DFT results

| Crystal | Symmetry | Case | Method | Remark | Result | measured |
|---|---|---|---|---|---|---|
| Rb5CuO2Te | P4/mmm | - | r²SCAN | - | theoretical density 3.643 g/cm³; ⟨dNN⟩ 2.599 Å; cell parameter a 5.666 Å; c 9.236 Å; ⟨dNN⟩ (Rb site, 2-fold coordination) 2.846 Å | - |
| monoclinic B8N2AsP3Sb2 | C2, no. 5 | - | SevenNet-0 (machine-learned potential) | - | heat of formation 0.02 eV per atom | - |
| monoclinic Sr2MgO2I2 | C2/m, no. 12 | +1% (001) biaxial strain | r²SCAN | - | computed direct band gap 4.067 eV | - |
| tetragonal TiPdSi | P4/nmm, no. 129 | - | GGA-PBEsol | - | mean density of states in a window of roughly ±0.2 eV centred on EF 0.807 states/eV per atom | - |
| monoclinic NbWSe4 | Cm, no. 8 | - | GFN1-xTB (tight binding) | - | mean atomic volume 17.9 Å³ per atom | - |
| Ca2CuGe2 | C2/m | - | GGA-PBEsol | - | mean density of states in a window of roughly ±0.2 eV centred on EF 0.319 states/eV per atom | - |
| cubic NbSn | Pm-3m, no. 221 | - | LDA | doubtful: it includes the strain energy of another functional's geometry | total-energy difference E − E_I4/mmm 109.7 meV/atom | - |
| orthorhombic Ag2Ge4O9 | Pca2_1, no. 29 | - | GGA-PBEsol | - | lowest optical phonon frequency at Γ (imaginary shown as negative) 28.85 1/cm | - |
| triclinic C10H12Sb2O4 | P-1, no. 2 | - | HISS+SOC | - | computed direct band gap 4.994 eV | - |
| Sr3Ru2O7 | I4/mmm | -2.4% biaxial strain in the (001) plane | GGA-PBEsol | doubtful | mean atomic volume 12.6 Å³ per atom | unstrained Sr3Ru2O7 (I4/mmm): volume = 12.96 Å³/atom (diffraction) |
| trigonal Pt5SSe8Te | P3m1, no. 156 | +2.25% (0001) biaxial strain | r²SCAN+D3(BJ) | - | mean atomic volume 20.9 Å³ per atom | - |
| BaCaCd2Bi4 | Imma | - | r²SCAN | - | theoretical density 7.950 g/cm³; ⟨dNN⟩ 3.177 Å; cell parameter a 6.575 Å; lattice parameter b 6.636 Å; c 23.71 Å; ⟨dNN⟩ (Cd site, 8-fold coordination) 3.175 Å | - |
| NaLiGaSbS4 | P2/m | - | HSE06 | - | theoretical density 3.750 g/cm³; ⟨dNN⟩ 2.594 Å; cell parameter a 6.531 Å; lattice parameter b 3.724 Å; c 6.710 Å; lattice angle β of the conventional cell 108.4 deg | - |
| hexagonal RbVBr3 | P6_3/mmc, no. 194 | +1.5% uniaxial strain parallel to [1-100] | r²SCAN | - | largest local magnetic moment (spin contribution) 2.659 μ_B; total energy per atom referenced to zero strain 0.519 meV/atom; stress along the uniaxial loading direction (positive for tension) 0.385 GPa | unstrained RbVBr3 (P63/mmc): ordered moment = 1.53 μB (for V, neutron diffraction) |
| delafossite copper gallium oxide | R-3m, no. 166 | uniaxial ε_[11-20] = +1.5%, ε⊥ = 0 | GGA-PBEsol | doubtful | directionally averaged hole effective mass (harmonic mean) 1.062 mₑ | - |
| trigonal NaLi2LaBi2 | P-3m1, no. 164 | - | HSE06 | - | mean atomic volume 25.7 Å³ per atom | - |
| InGeP | P3m1 | - | r²SCAN+D3(BJ) | doubtful: it includes the strain energy of another functional's geometry | total-energy difference E − E_P63mc -42.87 meV/atom | - |
| tetragonal MoPt7 | I4/mmm, no. 139 | - | MACE-MPA-0 (machine-learned potential) | - | C44 91.60 GPa; polycrystalline Poisson's ratio ν (Hill average) 0.360; longitudinal sound velocity vl (polycrystalline) 4.365 km s⁻¹; transverse acoustic velocity vT in polycrystalline form 2.039 km s⁻¹; Debye temperature ΘD from the average sound velocity 273.4 K | - |
| trigonal FeMn2Pt3 | P3m1, no. 156 | - | MACE-MPA-0 (machine-learned potential) | not the ground state | bulk elastic modulus 147 GPa | - |
| Hf5Bi4 | I4/m | +0.8% biaxial strain in the (001) plane | MS0 | - | computed bandgap 0.00 eV | - |
| tetragonal ScNi2Si3 | I4/mmm, no. 139 | uniaxial ε_[100] = +3%, ε⊥ = 0 | r²SCAN | - | computed bandgap 0.00 eV | - |
| orthorhombic Fe4Co3Ni | Pmmm, no. 47 | - | LDA | - | mean density of states in a window of roughly ±0.2 eV centred on EF 1.000 states/eV per atom; degree of spin polarisation around EF -73.59 %; largest local magnetic moment (spin contribution) 2.605 μ_B | - |
| orthorhombic RhSn2 | Cmce, no. 64 | +1% (010) biaxial strain | MACE-MPA-0 (machine-learned potential) | - | mean atomic volume 21.0 Å³ per atom | unstrained RhSn2 (I4/mcm): volume = 19.37 Å³/atom (diffraction) |
| MnZn12 | Im-3 | on the lattice of MnAl12 | r²SCAN | - | ⟨dNN⟩ 2.686 Å; ⟨dNN⟩ (Zn site, 11-fold coordination) 2.766 Å | - |
| FeCuNi3 | Imm2 | - | r²SCAN | - | mean atomic volume 11.0 Å³ per atom | - |
| orthorhombic Ca2CdPBi | Cmc2_1, no. 36 | -2.25% uniaxial strain parallel to [100] | SevenNet-l3i5 (machine-learned potential) | doubtful: it relaxed to a cell whose proportions differ from the given one's by over 8% | mean atomic volume 27.2 Å³ per atom | - |
| monoclinic GeSi5 | P2/c, no. 13 | +3% (001) biaxial strain | HSE06 | - | mean atomic volume 21.3 Å³ per atom | - |
| tetragonal Fe2Co2Al3Si | P4/mmm, no. 123 | +1% uniaxial strain parallel to [001] | r²SCAN | - | mean density of states in a window of roughly ±0.2 eV centred on EF 0.615 states/eV per atom; degree of spin polarisation around EF -44.15 %; largest local magnetic moment (spin contribution) 0.473 μ_B | - |
| orthorhombic CoFeBi2O8 | Cmmm, no. 65 | at a pressure of 3 GPa | GGA-PBEsol | - | mean density of states in a window of roughly ±0.4 eV centred on EF 0.570 states/eV per atom; degree of spin polarisation around EF -20.88 %; largest local magnetic moment (spin contribution) 1.699 μ_B | - |
| tetragonal MnNi5Fe2 | I4/mmm, no. 139 | -2% (001) biaxial strain | PBEsol+DMFT | - | highest long-lived on-site d-electron moment in the paramagnetic (PM) phase 3.299 μ_B; largest instantaneous d-shell magnetic moment 3.509 μ_B | - |
| monoclinic Mn3Pt5 | P2/m, no. 10 | - | r²SCAN | - | mean atomic volume 14.9 Å³ per atom | - |
| C7H13Cl2N | P212121 | at 2 GPa | optB88-vdW | - | computed direct band gap 4.986 eV | - |